DFT results

Sc5HfN5 (C2/m) / r²SCAN / ħω_p (r²SCAN): 3.82 eV / line resistivity at 8 nm linewidth and 300 K (square cross-section, r2SCAN): 34.3 uOhm cm / phonon-limited resistivity at 77 K from the Ziman formula (r2SCAN): 0.89 uOhm cm / electron transport lifetime τ_tr at 300 K (Drude model, r2SCAN): 16.8 fs / phonon-limited TCR at 300 K: 0.499 % per K / ρ_max/ρ_min over crystal directions in r2SCAN: 1.27
TiNb4Mo3 (No. 47) / isotropic Eliashberg theory in r2SCAN / T_c (isotropic Migdal–Eliashberg): 4.6 K
Ru2B3 (No. 194) / r²SCAN / E_form: -0.36 eV atom⁻¹
cubic SrTiO3 (Pm-3m) / derived from HSE06, and from the Bethe-Salpeter equation (on r2SCAN's bands, from G0W0's gap), with any spin-orbit correction / first bright exciton energy with spin-orbit correction: 3.77 eV
orthorhombic palladium disulfide / r2SCAN+rVV10 / E_form: -0.34 eV atom⁻¹ [experiment: formation enthalpy -19.4 kcal/mol (298 K)]
α-strontium metasilicate / r²SCAN / average volume per atom: 14.9 A^3/atom [experiment: volume 14.92 Å³/atom (293 K, diffraction)]
Ca3Zr2O7 (No. 63) / r2SCAN with the gap of HSE06, with independent particles / highest principal refractive index n_max (λ → ∞): 1.96 / E_0 (Wemple-DiDomenico model): 9.5 eV
NbPSe (Immm), wavelength: 555, thickness: 200 / GGA-PBEsol / b* color value (+ yellow, − blue): -3 / chroma: 3 / solar absorptance α_s (flat surface): 50 % / daylight transmittance at a film thickness of 200 nm: 0.00 % / hyperbolic window width ΔE: 0.00 eV / 555 nm reflectivity contrast between light polarizations: 10 points
Sr2AuGe3 (No. 69) / r²SCAN / average volume per atom: 25.0 A^3/atom
Na2AlRhO4 (No. 12) / r²SCAN / κ_ph,a (300 K, r2SCAN BTE): 8.56 W/mK / lattice thermal conductivity along the b axis at 300 K (BTE, r2SCAN): 24.41 W/mK / r2SCAN BTE lattice thermal conductivity along c at 300 K: 18.21 W/mK / thermal-conductivity-weighted median phonon mean free path at 300 K from r2SCAN BTE calculations: 30.3 nm / isotropic average of the lattice thermal conductivity tensor at 300 K without isotopic disorder (phonon Boltzmann equation, r2SCAN meta-GGA): 16.97 W/mK / τ_4ph⁻¹/τ_tot⁻¹ for heat-carrying modes (r2SCAN-BTE, T = 300 K): 6.0 %
BeO (beryllium oxide) (No. 136) / HSE / theoretical energy band gap: 9.09 eV [experiment: BeO (wurtzite, P63mc): band gap 10.59 eV]
CuMg2GaSe4 (I-42m) / r2SCAN+rVV10 / maximum acousto-optic figure of merit M_2 for longitudinal waves: 7.50 10⁻¹⁵ s³/kg / largest Brillouin scattering figure of merit n⁷p²/ρv: 46.0 10⁻⁹ m² s/kg / orientation-averaged dn/dp: -3.72 10⁻³ per GPa / largest stress-optical coefficient: 23.32 per TPa
Ba3Si2B6O16 (No. 2) / AMSET (on r2SCAN's bands) / electron mobility (μ_e) in the PD: 15.6 cm2/V·s / hole drift mobility in the photodiode: 0.3 cm2/V·s
CdSiAsP (No. 24) / AMSET without the carriers' screening of phonons (r2SCAN's bands fitted to HSE06's, with spin-orbit coupling) / fraction of electron scattering due to polar phonons in the pure crystal at 600 K: 96 % / AMSET peak σS² along the most favourable axis divided by σS² along the least favourable axis at equal n-type doping and 600 K: 1.4 / peak n-type thermoelectric power factor S²σ at 600 K along the most favorable axis, from AMSET: 31.6 μW/(cm K²) / AMSET n-type conductivity at 600 K for n = 10¹⁹ cm⁻³: 145 S/cm / AMSET carrier mobility at an n-type doping level of 10¹⁹ cm⁻³ and T = 600 K: 91 cm2/V·s
Pt3Se2 (No. 155), (10-14) slab / r²SCAN (remark: perhaps lowered by a distortion) / surface energy: 0.57 J/m2
Ba2MnV2O8(OH) (No. 11) / Meep, on r2SCAN+U with the gap of HSE06 / ER of the wire-grid polarizer (WGP) at 248 nm: 4.3 dB / wire-grid polarizer transmittance at 248 nm: 85 %